When ordered Hf₀.₅Zr₀.₅SnO₄ [C222] is calculated with DFT-PBEsol, the volume is 14.0 Å3/atom.
When ordered Ba₀.₅Sr₀.₅Mo₀.₅W₀.₅O₃ [P4mm] (1/1 superlattice) is calculated with PET-OMat-S (machine-learned potential), the volume is 14.0 Å3/atom.
When Co₂FeZn [P4/mmm] is calculated with DFT-PBEsol, the volume is 11.1 Å3/atom.
When face-centered cubic Rh is calculated with DFT-PBE, the volume is 14.1 Å3/atom. When it is measured, the volume is 13.75 Å³/atom (diffraction).
When CFY₂ [R3̄m] is calculated with DFT (LDA), the volume is 15.1 Å3/atom.
When ordered AlAs₀.₅P₀.₅ [P4̄m2] (2/2 superlattice) is calculated with MACE-MPA-0 (machine-learned potential), the volume is 22.0 Å3/atom.
We ran rev-vdW-DF2 on paraelectric ISSb and found that its volume is 29.7 Å3/atom. Measurements on it find a volume of 29.73 Å³/atom (diffraction).
We ran DFT-PBEsol on ordered Zn₀.₂₅Cd₀.₂₅Hg₀.₅S [Pm] (3/3 superlattice) and found that its volume is 23.6 Å3/atom.
We ran DFT-r2SCAN on AuBi₈Pd [C222] and found that its volume is 29.3 Å3/atom.
We ran SCAN on CNbSiSn [Pmn2₁] and found that its volume is 15.8 Å3/atom.
When Si₂TiV [Immm] is calculated with DFT-r2SCAN, the volume is 13.6 Å3/atom.
When LiS₃Ta [R3c] is calculated with DFT-PBEsol, the volume is 18.5 Å3/atom.
We ran DFT-PBEsol on face-centered cubic La and found that its volume is 34.1 Å3/atom. Experiment gives it a volume of 37.30 Å³/atom (diffraction).
When HfN₂Sc [P4/mmm] (1/1 superlattice) is calculated with DFT-r2SCAN, the volume is 11.4 Å3/atom.
When HfZrW2C2 [P3m1] (1 + 1 superlattice) is calculated with DFT-PBEsol, the volume is 14.0 Å3/atom.
We ran DFT (LDA) on CNTaW [P3m1] (2/2 superlattice) and found that its volume is 12.5 Å3/atom.
We ran DFT-PBEsol on A15 GeNb₃ and found that its volume is 16.6 Å3/atom. In experiments on it, the volume is 17.25 Å³/atom (diffraction).
When AsGa₃P₂ [Cm] is calculated with PBEsol+D3, the volume is 21.1 Å3/atom.
When Cu3Sn [P63/mmc] is calculated with MACE-MPA-0 (machine-learned potential), the volume is 14.5 Å3/atom. Measurements on Cu3Sn (Cmcm) find a volume of 14.29 Å³/atom (293 K, diffraction).
When Al3Ga3P4As2 [Cm] (2 + 2 superlattice) is calculated with GFN1-xTB (tight binding), the volume is 22.1 Å3/atom.
We ran PET-OMat-S (machine-learned potential) on CoCu [P4/mmm] (1/1 superlattice) and found that its volume is 11.4 Å3/atom.
We ran DFT-PBE on AgAuNb₂Sc₂ [Cm] and found that its volume is 19.3 Å3/atom.
We ran DFT-PBEsol on Co₃GeSi [P6̄m2] (3/3 superlattice) and found that its volume is 12.0 Å3/atom.
When AlCTiW [P6₃mc] is calculated with DFT-PBEsol, the volume is 13.2 Å3/atom.